Computed values

compound; symmetry; case; theory; remark; result; expt.
BiNi4Hf4Sb3; Amm2; -; r2SCAN+rVV10; -; average volume per atom 20.9 Å^3/atom; -
C16F8I2; P21/c; at 2 GPa; r2SCAN+D3(BJ)-ATM; -; calculated VBM–CBM gap 2.19 eV; -
ilmenite-type NbLiO3; R-3; [1-100], [0001] shear strain component = +5.4%; r2SCAN meta-GGA; -; "strain energy 2.168 meV atom⁻¹; stress in shear 1.188 GPa"; -
ordered Hg0.5Mg0.5S0.25Te0.75; Pmmm; -; HSE06 hybrid DFT; -; density of states within about 0.2 eV of the Fermi energy 0.179 states/eV per atom; -
SnScH5; Immm; -; r2SCAN meta-GGA; -; average volume per atom 13.0 Å^3/atom; -
Tl2AgSb; Amm2; at 1 GPa; HSE06 hybrid DFT; -; "density of states within about 0.2 eV of the Fermi energy 0.244 states/eV per atom; avg. Fermi velocity vF 9.182 10⁵ m/s"; -
Pb2HfSrO6; F-43m; -; GGA-PBEsol; -; average electron effective mass 0.36 m0; -
Al4CoU; P-62m; ε_[0001] = +2%, uniaxial; GGA-PBEsol; -; average volume per atom 16.1 Å^3/atom; unstrained Al4CoU (P-62m): volume = 16.61 Å³/atom (293 K, diffraction)
Ru2WTiSi4; P2/m; -; PET-OMat-S (machine-learned potential); -; "Hill shear modulus 99.23 GPa; VRH Young's modulus 252.4 GPa; νH 0.272; polycrystalline longitudinal sound velocity 6.317 km s⁻¹; aggregate shear-wave velocity VS 3.536 km s⁻¹; Debye temperature (elastic) 482.9 K"; -
C20H20S2; P-1; -; rVV10; -; calculated VBM–CBM gap 2.55 eV; -
ordered Ga0.625Al0.375Se0.875S0.125; P3m1; -; PET-OMat-S+D3(BJ) (machine-learned potential); -; "single-crystal elastic constant C44 8.85 GPa; νH 0.243"; -
MoHfS3Te; P3m1; -; r2SCAN+rVV10; -; density of states within about 0.2 eV of the Fermi energy 0.383 states/eV per atom; -
K3MgZn2As3O12; C2; -; r2SCAN meta-GGA; doubtful: it includes the strain energy of another functional's geometry; heat of formation -1.86 eV/atom; -
Pt9MnHf2; P4/mmm; spins antiparallel between neighbouring (110) planes; GGA-PBEsol; -; magnetization M 0.00 Bohr magnetons per atom; -
NiGe2; Cmce; +1.5% shear strain between [100] and [010]; GGA-PBEsol; -; "density of states within about 0.4 eV of the Fermi energy 0.369 states/eV per atom; strain energy 0.376 meV atom⁻¹; stress in shear 0.561 GPa"; -
V2Ag2MgBaO8; P-3; ε_[0001] = -0.8%, uniaxial; GGA-PBEsol; -; calculated VBM–CBM gap 2.79 eV; -
HfPb2S4; Pbam; -; GLLB-SC; -; calculated direct band gap 2.463 eV; -
PbMgNaCs; Ama2; -; GGA-PBEsol; -; density of states within about 0.2 eV of the Fermi energy 0.382 states/eV per atom; -
C12H16HgN2S8; C2/m; -; r2SCAN+D3(BJ); -; "softest optical mode frequency at q = 0 (negative if unstable) 11.07 cm-1; mean clamped-ion dielectric constant 3.655; direction-averaged n(0) 1.912"; -
HgCd5S3TeSe2; Cm; (001) plane strained biaxially by -1.6%; HSE06 hybrid DFT; -; "calculated direct band gap 1.032 eV; strain energy 3.441 meV atom⁻¹; half-trace of the in-plane stress tensor (compression negative) -1.119 GPa"; -
AlKTe2; P4_2/m; (001) plane strained biaxially by -1.5%; WC; -; calculated direct band gap 2.427 eV; -
TiPdGeSi; Pmn21; on the lattice of TiNiGeSi; r2SCAN meta-GGA; -; density of states within about 0.2 eV of the Fermi energy 0.297 states/eV per atom; -
Al4Ba; I4/mmm; (001) plane strained biaxially by -1.5%; r2SCAN meta-GGA; -; "unit cell dimension a 4.491 Å; cell parameter along the c axis 11.43 Å; crystal density 3.533 g/cm^3; mean distance to the closest neighbouring atom 2.851 Å; shortest Ba–neighbor distance in the first coordination shell 3.454 Å; longest Ba bond length in the first coordination shell 3.634 Å"; "unstrained Al4Ba (tetragonal, I4/mmm): a = 4.53 Å; unstrained Al4Ba (I4/mmm): density = 3.54 g/cm³ (X-ray density)"
LaLi2KI6; R3; -; r2SCAN meta-GGA; doubtful; directional harmonic mean hole mass ⟨1/mh*⟩⁻¹ 1.585 m0; -
Hf4CrC2Te; P-6m2; -; PBEsol+SOC; -; magnetization M 0.31 Bohr magnetons per atom; -
Ga4Cu2AsPSe4; C222; -; PET-OMAD-S (machine-learned potential); -; "Hill shear modulus 31.05 GPa; VRH Young's modulus 80.99 GPa; νH 0.304; polycrystalline longitudinal sound velocity 4.542 km s⁻¹; aggregate shear-wave velocity VS 2.410 km s⁻¹; Debye temperature (elastic) 288.7 K"; -
MnFe5Ga4; P4/mmm; -; PBEsol+SOC; -; calculated VBM–CBM gap 0.00 eV; -
PbCd3S4; Cm; -; PET-OMAD-S+D3(BJ) (machine-learned potential); -; heat of formation -0.56 eV/atom; -
BiAsSe3; R3m; -; LDA (VWN); -; calculated VBM–CBM gap 0.38 eV; -
Cu4Au3Rh; I4/mmm; -; HSE06 hybrid DFT; without LO-TO splitting; top zone-centre optical mode 211 cm-1; -
CGe8Si3; P3m1; -; MS1; -; density of states within about 0.4 eV of the Fermi energy 0.066 states/eV per atom; -
GaTi2N; R-3m; -; HSE06 hybrid DFT; -; softest optical mode frequency at q = 0 (negative if unstable) 133.4 cm-1; -